Within r2SCAN meta-GGA, Ti₄MoCo₃ (P4/mmm) is found to have a minimum optical phonon frequency ω_min at the Γ point (imaginary modes negative) of 75.96 cm⁻¹.

SrMg2Bi2 (I4/mmm) (-1% biaxial strain in the (001) plane) was studied in MN12-SX, where its calculated Eg equals 0.80 eV.

Ge₅S₄Se (C2/m) was studied in DFT (PBEsol), where its enthalpy of formation equals -0.27 eV per atom.

Within r2SCAN meta-GGA, Ti₄RhPd (P4/mmm) is found to have an enthalpy of formation of -0.57 eV per atom.

K₃RbGe₂As₄ (Cm) (uniaxial strain ∥ [100]: +1%) was studied in HSE06 hybrid DFT, where its calculated Eg equals 1.60 eV.

Within DFT (PBEsol), K₂MoOF₅ (I4mm) (remark: without LO-TO splitting) is found to have a highest phonon wavenumber at q = 0 (without LO–TO splitting) of 942 cm⁻¹.

CsPbBr3 (I4/mcm) (+1.6% biaxial strain in the (110) plane, other dimensions held) was studied in r2SCAN meta-GGA, where its calculated Eg equals 2.27 eV.

Within HSE06 hybrid DFT, Cu₂ZnSiSe₂Te₂ (Fmm2) (under uniaxial strain of +2% in the [001] direction, other dimensions fixed) is found to have a calculated minimum direct band gap of 1.046 eV, an E(ε) − E(0) of 2.404 meV/atom and a tension-positive uniaxial stress of 1.578 GPa.

FrRb2I2Br (Cm) was studied in HSE06 hybrid DFT, where its calculated Eg equals 4.65 eV.

K2Li2HfSe4 (C2/m) was studied in HSE06 hybrid DFT, where its unit cell dimension a equals 14.98 Å, its b lattice parameter equals 4.032 Å, its cell length c equals 7.738 Å, its density ρ equals 4.443 g/cm³, its mean nearest-neighbor separation equals 2.689 Å and its β angle of the conventional unit cell equals 110.3 degrees.

Within DFT-LDA, V₃TaRu₂ (P4/mmm) is found to have a volume of 13.5 Å³/atom.

ZrLiSi (P6̄m2) was studied in AM05, where its electronic density of states near the Fermi level (within about 0.2 eV) equals 0.634 states/eV per atom and its Fermi velocity averaged over the Fermi surface equals 2.649 10⁵ m/s.

Within DFT (PBEsol), ScZrN (P3m1) is found to have a minimum optical phonon frequency ω_min at the Γ point (imaginary modes negative) of 191.8 cm⁻¹, an ab-plane electron-phonon resistivity at 300 K of 33.16 μΩ·cm, a phonon contribution to the c-axis resistivity at 300 K of 53.64 μΩ·cm, an electron-phonon coupling constant λ of 0.261 and an electron MFP at 300 K of 5.674 nm.

BaPtZnIn (R3m) (uniaxial strain ∥ [0001]: +0.75%) was studied in HSE06 hybrid DFT, where its electronic density of states near the Fermi level (within about 0.2 eV) equals 0.443 states/eV per atom and its Fermi velocity averaged over the Fermi surface equals 5.360 10⁵ m/s.

CsI₃ (R3̄m) was studied in MACE-MPA-0 (machine-learned potential), where its volume equals 51.7 Å³/atom. Measurements on CsI3 (Pnma) find a volume of 47.45 Å³/atom (diffraction).

Al₂B₃N₅ (R3m) (at 5 GPa) was studied in PET-OMat-S (machine-learned potential), where its directionally averaged lattice thermal conductivity κL at 300 K equals 91.48 W/m·K, its lattice thermal conductivity perpendicular to the c axis at 300 K equals 109.1 W/m·K and its direction-averaged lattice contribution to the thermal conductivity at 300 K with every element isotopically pure equals 95.76 W/m·K.